{"compound": "V2SSe2Te", "space_group": "P3m1", "method": "r2SCAN+D3(BJ)", "remark": "without LO-TO splitting", "highest optical phonon frequency at Γ [cm^-1]": 342}
{"compound": "Pb4CGe3", "space_group": "P-4m2", "system": "biaxial ε∥ = +1.5%, (001) plane", "method": "r²SCAN", "lowest optical-branch frequency at the BZ center (negative for an imaginary mode) [cm^-1]": 28.67}
{"compound": "MoW3S4O4", "space_group": "Pm", "system": "[100] axis strained uniaxially by -1%", "method": "r2SCAN+D3(BJ)", "distance from tungsten to the furthest atom in its first coordination sphere [Å]": 2.067, "average transverse strain [%]": 0.253}
{"compound": "Zn3BeS4", "space_group": "I-42m", "method": "PET-OMat-S+D3(BJ) (machine-learned potential)", "polycrystalline shear modulus in the Voigt-Reuss-Hill approximation [GPa]": 39.84, "aggregate Young's modulus Y (VRH) [GPa]": 102.7, "elastic constant C11 [GPa]": 115.2, "elastic constant C12 [GPa]": 64.22, "elastic constant C13 [GPa]": 63.89, "elastic constant C33 [GPa]": 113.1}
{"compound": "MoNb2Hf", "space_group": "P4/mmm", "method": "PET-OMAD-S (machine-learned potential)", "bulk modulus B0 [GPa]": 142}
{"compound": "HgAuCsTe2", "space_group": "Cmme", "method": "PBEsol", "theoretical band gap Eg [eV]": 0.7}
{"compound": "Mg4ZnS2Se3", "space_group": "Imm2", "method": "PBE0", "theoretical band gap Eg [eV]": 4.3}
{"compound": "Na2ClBr", "space_group": "P-4m2", "method": "PET-OMAD-S (machine-learned potential)", "ω_max(Γ) of the simulation cell [cm^-1]": 197.2}
{"compound": "KLiSO4", "space_group": "I-4", "method": "PBEsol", "cell volume per atom [Å³/atom]": 16, "expt.": "KLiSO4 (P63): volume 14.12 Å³/atom (diffraction)"}
{"compound": "AgAlSnTe4", "space_group": "I-4", "method": "PBEsol", "cell volume per atom [Å³/atom]": 32}
{"compound": "BiCdSrF", "space_group": "P4/nmm", "system": "[110] axis strained by +2%, remaining dimensions unchanged", "method": "r2SCAN+D3(BJ)-ATM", "strain energy [meV/atom]": 2.124, "uniaxial stress (+ tensile, − compressive) [GPa]": 1.365}
{"compound": "Zn4CaTe5", "space_group": "I-4m2", "method": "TASK", "electron band mass [mₑ]": 0.19}
{"compound": "Cu3Ba", "space_group": "R-3m", "method": "r²SCAN", "electronic DOS in a window of about ±0.2 eV centered on the Fermi energy [states/eV per atom]": 0.428, "orientationally averaged unscreened plasma frequency [eV]": 4.149, "Drude plasma frequency for light polarized in the basal plane [eV]": 4.854, "ħω_p,c [eV]": 2.131, "product of resistivity and electron mean free path, averaged over directions [10⁻¹⁶ Ω m²]": 18.82, "basal-plane ρλ [10⁻¹⁶ Ω m²]": 14.82}
{"compound": "Rh2MgSrGe2", "space_group": "P-3m1", "method": "BEEF-vdW", "electronic DOS in a window of about ±0.2 eV centered on the Fermi energy [states/eV per atom]": 0.557}
{"compound": "SnCdAg2S4", "space_group": "Pm", "system": "[100] axis strained uniaxially by +1.5%", "method": "HSE12s", "theoretical band gap Eg [eV]": 0.5}
{"compound": "WTaB", "space_group": "Cmcm", "method": "TM", "formation energy per atom [eV/atom]": -0.6}
{"compound": "PtHfSrBaO6", "space_group": "Cm", "method": "HSE06", "remark": "doubtful: it includes the strain energy of another functional's geometry", "formation energy referenced to the C2/m phases of Sr2HfPtO6 and Ba2HfPtO6 [meV/atom]": 9.660}
{"compound": "Be4TeS3", "space_group": "Pm", "method": "HSE06+D3", "average distance d_avg from Te to the 4 nearest atoms [Å]": 2.416, "average distance d_avg from S to the 4 nearest atoms [Å]": 2.121}
{"compound": "GeSi5", "space_group": "P3m1", "system": "biaxially strained by -2.25% in the (0001) plane, cell otherwise fixed", "method": "SCAN+rVV10", "strain energy [meV/atom]": 17.01, "half-trace of the in-plane stress tensor (compression negative) [GPa]": -6.157}
{"compound": "Sr2Ca2IBr7", "space_group": "Cm", "method": "r²SCAN", "remark": "doubtful: it includes the strain energy of another functional's geometry", "formation energy per atom [eV/atom]": -2.4}
{"compound": "GaAuS2", "space_group": "R-3m", "method": "PBEsol", "lowest optical-branch frequency at the BZ center (negative for an imaginary mode) [cm^-1]": 67.58, "⟨ε∞⟩": 9.571, "basal-plane (⊥ c) lattice thermal conductivity at room temperature [W/mK]": 3.929, "orientationally averaged refractive index in the long-wavelength limit": 3.094}
{"compound": "Al6Co4RhAg", "space_group": "I4/mmm", "method": "r²SCAN", "electronic DOS in a window of about ±0.4 eV centered on the Fermi energy [states/eV per atom]": 0.384, "ω_max(Γ) of the simulation cell [cm^-1]": 399.6, "formation energy referenced to the P4/mmm phases of RhCo2Al3 and AgCo2Al3 [meV/atom]": 30.64}
{"compound": "PdSrF6", "space_group": "R-3m", "method": "r²SCAN", "formation energy per atom [eV/atom]": -2.6}
{"compound": "GaInS2Se", "space_group": "Cm", "method": "HSE06", "shortest S–X distance (X in the first shell) [Å]": 2.323, "distance from sulfur to the furthest atom in its first coordination sphere [Å]": 2.524}
{"compound": "AlGa3PSb3", "space_group": "Amm2", "method": "PET-OMat-S (machine-learned potential)", "remark": "without LO-TO splitting", "highest optical phonon frequency at Γ [cm^-1]": 336}
{"compound": "SnMnBaSb", "space_group": "Cmcm", "method": "rMS-RPBEl", "electronic DOS in a window of about ±0.2 eV centered on the Fermi energy [states/eV per atom]": 0.565, "spin polarization near the Fermi level [%]": -27.87, "maximum local spin moment [Bohr magnetons]": 3.961}
{"compound": "SnCdAu2Se4", "space_group": "I-42m", "method": "r²SCAN", "theoretical band gap Eg [eV]": 0.0}
{"compound": "Ga4CN2O", "space_group": "I-42m", "method": "SOGGA", "formation energy per atom [eV/atom]": -0.6}
{"compound": "AlCuMg2Se4", "space_group": "I-42m", "method": "PBEsol", "electron band mass [mₑ]": 0.15}
{"compound": "NbZrHf2N4", "space_group": "Pmmm", "method": "TM", "remark": "doubtful: it includes the strain energy of another functional's geometry", "formation energy per atom [eV/atom]": -1.7}
{"compound": "Mg3CdTe4", "space_group": "P-43m", "method": "OFR2", "theoretical smallest valence-to-conduction band gap at the same k-point [eV]": 2.170, "expt.": "Mg3CdTe4 (alloy, F-43m): band gap 2.8 eV (film)"}
{"compound": "NiLa2P2", "space_group": "I4/mmm", "system": "biaxial ε∥ = -1.5%, (100) plane", "method": "HSE06", "remark": "without LO-TO splitting", "highest optical phonon frequency at Γ [cm^-1]": 413}